Calculated properties

| formula | space group | method | result | measured |
|---|---|---|---|---|
| ordered In₀.₄Ga₀.₆N | R3m, #160 | GFN1-xTB (tight binding) | elastic constant C44 36.79 GPa; Poisson's ratio (Hill average) 0.301; Vickers hardness (empirical estimate) 6.217 GPa; longitudinal speed of sound in a polycrystal 4.976 km/s; transverse speed of sound in a polycrystal 2.654 km/s; elastic Debye temperature 362.4 K | - |
| hexagonal C40 titanium disilicide | - | MACE-MPA-0 (machine-learned potential) | elastic constant C44 109.3 GPa; Poisson's ratio (Hill average) 0.221; longitudinal speed of sound in a polycrystal 8.846 km/s; transverse speed of sound in a polycrystal 5.293 km/s; elastic Debye temperature 724.9 K | TiSi2 (Fddd): Poisson's ratio = 0.24, longitudinal speed of sound = 8.629 km/s (single crystal, Hill average of Nakamura's measured single-crystal elastic constants), transverse speed of sound = 5.34 km/s (at room temperature, from the elastic constants, on a single crystal), Debye temperature = 727 K (single crystal, from elastic constants, Hill average of Nakamura's measured single-crystal elastic constants) |